Computed values

Q: What does BEEF-vdW give for monoclinic BiMnO3 (space group C2/c)?
A: The cell volume per atom is 12.7 A^3/atom.

Measurements on KNO3 (Pnma) find a volume of 15.96 Å³/atom (298 K, diffraction).
Q: What does HSEsol give for alpha-KNO3 (space group Pnma)?
A: The cell volume per atom is 15.5 A^3/atom.

In the lab, VO (Fm-3m) shows a volume of 8.57 Å³/atom (diffraction).
Q: What does B3LYP give for rock-salt VO (space group Fm-3m)?
A: The cell volume per atom is 10.2 A^3/atom.

In experiments on Sb2Te3 (R-3m), the volume is 31.97 Å³/atom (302 K, diffraction).
Q: What does r2SCANh give for rhombohedral Sb2Te3 (space group R-3m)?
A: The cell volume per atom is 34.1 A^3/atom.

Task: estimate the LAK result for LiNO3 (space group R-3c).
Answer: cell volume per atom 9.4 A^3/atom

Task: estimate the vdW-DF2 result for B3 BeSe.
Answer: cell volume per atom 18.3 A^3/atom

Measurements on HoCoO3 (Pnma) find a volume of 10.27 Å³/atom (diffraction).
Task: estimate the LAK result for HoCoO3 (space group Pnma).
Answer: cell volume per atom 10.5 A^3/atom

As measured, HoRh2 (Fd-3m) has a volume of 17.06 Å³/atom (diffraction).
Task: estimate the vdW-DF2 result for HoRh2 (space group Fd-3m).
Answer: cell volume per atom 19.1 A^3/atom

Q: What does BEEF-vdW give for WB4 (space group P63/mmc)?
A: The cell volume per atom is 8.3 A^3/atom.

When Ba2SiO4 (Pnma) is measured, the volume is 15.84 Å³/atom (diffraction).
Q: What does DFT-r2SCAN give for orthorhombic Ba2SiO4 (space group Pnma)?
A: The cell volume per atom is 16.1 A^3/atom.

Experiment gives YCu2 (Imma) a volume of 18.07 Å³/atom (diffraction).
Task: estimate the PET-MAD (a learned potential that was trained on r2SCAN), at its own relaxed structure and not DFT's result for YCu2 (space group Imma).
Answer: cell volume per atom 17.6 A^3/atom

In the lab, CsTbCdSe3 (Cmcm) shows a volume of 31.23 Å³/atom (153 K, diffraction).
Task: estimate the B3LYP result for CsTbCdSe3 (space group Cmcm).
Answer: cell volume per atom 34.6 A^3/atom

When CuCl2 (C2/m) is measured, the volume is 21.92 Å³/atom (diffraction).
Task: estimate the revPBE+D3 result for tolbachite (CuCl2).
Answer: cell volume per atom 20.9 A^3/atom

As measured, CoPt3 (Pm-3m) has a volume of 14.06 Å³/atom (diffraction).
Q: What does B3LYP give for L12 CoPt3?
A: The cell volume per atom is 15.4 A^3/atom.

Experiment gives In4(P2S6)3 (P21/c) a volume of 22.39 Å³/atom (diffraction).
Task: estimate the PBE+D3 result for In4(P2S6)3 (space group P21/c).
Answer: cell volume per atom 22.1 A^3/atom

Task: estimate the B3LYP result for cubic perovskite CsCaCl3 (space group Pm-3m).
Answer: cell volume per atom 33.3 A^3/atom

In the lab, Ba3P3O10Cl (Pca21) shows a volume of 16.64 Å³/atom (293 K, diffraction).
Task: estimate the BEEF-vdW result for Ba3P3O10Cl (space group Pca21).
Answer: cell volume per atom 17.5 A^3/atom

Measurements on Bi2ZnB2O7 (Pba2) find a volume of 12.13 Å³/atom (293 K, diffraction).
Q: What does r2SCAN+rVV10 give for Bi2ZnB2O7 (space group Pba2)?
A: The cell volume per atom is 12.0 A^3/atom.

Q: What does HSEsol give for LaPt (space group Cmcm)?
A: The cell volume per atom is 24.6 A^3/atom.

Task: estimate the vdW-DF-cx result for Ni2Mo3O8 (space group P63mc).
Answer: cell volume per atom 10.7 A^3/atom

Experiment gives GaCl3 (C2/m) a volume of 29.31 Å³/atom (diffraction).
Task: estimate the MS2 result for GaCl3 (space group C2/m).
Answer: cell volume per atom 32.5 A^3/atom

Experiment gives NiF2 (P42/mnm) a volume of 11.11 Å³/atom (diffraction).
Q: What does r2SCAN+D4 give for rutile NiF2 (space group P42/mnm)?
A: The cell volume per atom is 10.9 A^3/atom.

When MgCu2 (Fd-3m) is measured, the volume is 14.42 Å³/atom (diffraction).
Task: estimate the DFT-r2SCAN result for MgCu2 (space group Fd-3m).
Answer: cell volume per atom 14.1 A^3/atom

When ZnGeN2 (Pna21) is measured, the volume is 11.40 Å³/atom (diffraction).
Task: estimate the DFT-r2SCAN result for orthorhombic ZnGeN2 (space group Pna21).
Answer: cell volume per atom 11.4 A^3/atom

In the lab, CdSb (Pbca) shows a volume of 28.46 Å³/atom (diffraction).
Task: estimate the DFT-HSE06 result for CdSb (space group Pbca).
Answer: cell volume per atom 29.4 A^3/atom

Task: estimate the vdW-DF3-opt2 result for 3R-InSe.
Answer: cell volume per atom 29.5 A^3/atom

Measurements on Sr (Fm-3m) find a volume of 56.32 Å³/atom (diffraction).
Task: estimate the DFT-PBE result for Sr (space group Fm-3m).
Answer: cell volume per atom 54.7 A^3/atom

Experimentally, YMnO3 (P63cm) has a volume of 12.49 Å³/atom (diffraction).
Q: What does revPBE give for hexagonal YMnO3 (space group P63cm)?
A: The cell volume per atom is 12.8 A^3/atom.

When PbAlO(BO3) (Pnma) is measured, the volume is 11.33 Å³/atom (diffraction).
Task: estimate the HSEsol result for mullite-type PbAlO(BO3).
Answer: cell volume per atom 11.3 A^3/atom

Measurements on FeTiO3 (R-3) find a volume of 10.53 Å³/atom (diffraction).
Q: What does AM05 give for ilmenite FeTiO3?
A: The cell volume per atom is 10.1 A^3/atom.

When SiS2 (Ibam) is measured, the volume is 24.65 Å³/atom (diffraction).
Task: estimate the DFT-HSE06 result for orthorhombic SiS2.
Answer: cell volume per atom 31.8 A^3/atom

Experiment gives K2O2 (Cmce) a volume of 19.10 Å³/atom (diffraction).
Q: What does PBE+D3 give for K2O2 (space group Cmce)?
A: The cell volume per atom is 18.9 A^3/atom.